DFT results

DFT-PBEsol run on Ti3Se (I-4) finished: computed band gap = 0.00 eV
DFT-r2SCAN run on orthorhombic silver indium disulfide finished: computed band gap = 0.97 eV; vs measured: band gap = 1.98 eV (300 K, polarized electroreflectance)
DFT-PBEsol run on Zr12CrAlN16 (P4/mmm) finished: computed band gap = 0.00 eV
r2SCAN0 run on Lu8Zr5O22 (Amm2) finished: computed band gap = 6.54 eV